[DFT-LDA] palmierite (K2PbS2O8): calculated E_gap = 4.64 eV
[r2SCAN meta-GGA] Ti3HfCu2 in P4/mmm: (ρλ)_avg over directions = 13.19 10⁻¹⁶ Ω m², basal-plane ρλ = 10.77 10⁻¹⁶ Ω m², out-of-plane (c-axis) ρλ product = 23.94 10⁻¹⁶ Ω m²
[DFT-LDA] Ti6Mo2Cu3Ni in I4mm: near-Fermi-level density of states (DOS, window half-width ≈ 0.4 eV) = 1.120 states/eV per atom
[HSEsol] AgHg2GaTe4 in I-42m, -2.4% biaxial strain in the (001) plane: calculated lowest direct bandgap = 0.551 eV, elastic strain energy = 5.930 meV/atom, avg. in-plane stress (+ = tension) = -1.268 GPa
[HSE06 hybrid DFT] MgCu2SiSe4 in I-42m: mean atomic volume = 22.2 Å3/atom; vs experiment: MgCu2SiSe4 (Pmn21): volume = 21.98 Å³/atom (293 K, diffraction)
[MEAM (force field)] aluminium nitride (AlN) in F-43m, uniaxial [001] strain of +1.5%: elastic strain energy = 0.819 meV/atom, uniaxial stress (tension positive) = 1.735 GPa
[AM05] Ga3Al2As3P2 in Cm, shear strain of +0.75% between the [001] and [010] directions: calculated E_gap = 1.32 eV
[HISS] wurtzite boron nitride, shear strain of +3.38% between the [1-100] and [11-20] directions: calculated E_gap = 7.15 eV; vs experiment: unstrained BN (hexagonal, P63/mmc): band gap = 6.4 eV (approximate)
[MACE-MPA-0 (machine-learned potential)] CsAg2RhCl6 in R-3: mean atomic volume = 32.3 Å3/atom
[PBE0-1/3] CsClF6 in R-3: calculated E_gap = 6.26 eV
[DFT-LDA] VNb2Pt in P4_2/mmc: net spin moment = 0.00 μB per atom
[DFT (PBEsol)] BeCdHgTe3 in P3m1: conduction-band effective mass = 0.05 m₀
[DFT-LDA] AlB4N3P2 in Cm: E_f = -0.70 eV per atom
[EV93] Sc6GaN7 in R-3: one-third of the trace of the high-frequency dielectric tensor = 10.11, n∞ (orientational average) = 3.179
[HSE06 hybrid DFT] Pt2FePd5 in I4/mmm: calculated E_gap = 0.00 eV
[DD-r2SCANH] YAlO3 in P3m1, -3% biaxial strain in the (0001) plane, other dimensions held: calculated E_gap = 6.18 eV